BaSrLaRuO6 (R3), -4.5% biaxial strain in the (0001) plane | HSE06@PBE | net magnetic moment: 0.30 μB/atom
layered MnLi₂O₃, +1.5% uniaxial strain along [100] | PW91 (remark: not the ground state) | net magnetic moment: 0.50 μB/atom
L10 PtFe (P4/mmm), -1% biaxial strain in the (001) plane | PW91 | net magnetic moment: 1.55 μB/atom; vs measured: unstrained PtFe (P4/mmm): net moment = 1.7 μB/atom
NiCoO₄, free-standing 2D crystal | PBE | net magnetic moment: 0.17 μB/atom
monoclinic IrRuNa₄O₆ (C2), +1.5% uniaxial strain along [100], other dimensions held | HSE06@PBE | net magnetic moment: 0.25 μB/atom
tetragonal CrW₂O₉ (P4/mmm) | r2SCAN | net magnetic moment: 0.00 μB/atom
cubic AuV₃ (Pm3̄n), on the lattice of V3Co | LDA | net magnetic moment: 0.00 μB/atom
CoPtCu (P3m1), +1.6% biaxial strain in the (0001) plane, other dimensions held | PBEsol | net magnetic moment: 0.66 μB/atom
KCoF3 (P4/mmm) | LDA | net magnetic moment: 0.00 μB/atom
tetragonal CrZrN₂ (P4/mmm) | PBE | net magnetic moment: 0.72 μB/atom
Mn5Co4Ni (P4/mmm) | PBE | net magnetic moment: 2.07 μB/atom
monoclinic CoFeB (Cm), +1.6% uniaxial strain along [010], other dimensions held | PBEsol | net magnetic moment: 0.95 μB/atom
tetragonal In₂EuSi₂ (P4mm), +2.4% uniaxial strain along [001], other dimensions held | PBEsol | net magnetic moment: 1.38 μB/atom
Ni3TeO6 (R3), -1% biaxial strain in the (0001) plane | SCAN | net magnetic moment: 0.20 μB/atom
WReS₂Se₂, free-standing 2D crystal, on the lattice of NbWS2Se2 | PBE | net magnetic moment: 0.02 μB/atom
tetragonal Co₆FeMn (P4/mmm), -2.4% uniaxial strain along [110], other dimensions held | LDA | net magnetic moment: 0.52 μB/atom
orthorhombic MnSO₄ (Cmcm) | r2SCAN | net magnetic moment: 0.00 μB/atom
tetragonal Pd₅PtCo₂ (P4/mmm) | LDA (VWN) | net magnetic moment: 0.73 μB/atom
cubic Pt₂FeMg₃ (Fd3̄m) | PBE | net magnetic moment: 0.51 μB/atom
cubic Mn₂Y₂S₇ (Fd3̄m), spins ferromagnetic | r2SCAN | net magnetic moment: 0.55 μB/atom
tetragonal MnSr₂O₄ (I4/mmm) | LDA | net magnetic moment: 0.00 μB/atom
BiCrSnO5 (C2/m) | r2SCAN | net magnetic moment: 0.00 μB/atom
Sr2FeGaF9 (P21) | PBE+U | net magnetic moment: 0.31 μB/atom
tetragonal Ti₂PbEuO₆ (I4̄2m) | HSE06 | net magnetic moment: 0.70 μB/atom